Task: estimate the r2SCAN+rVV10 result for RuTe₂ [C2/m].
Answer: formation energy per atom -0.27 eV atom⁻¹
In the lab, RuTe2 (Pa-3) shows a formation enthalpy of -121.1 kJ/mol (powder, 298.15 K, Knudsen effusion mass spectrometry at 860-1030 K).

Task: estimate the PBE0 result for Ge vacancy in rutile GeO2 [P42/mnm] (remark: the host may rearrange around v_Ge(-1); v_Ge can rearrange into a lower defect).
Answer: (-/2-) level relative to the valence band maximum 2.14 eV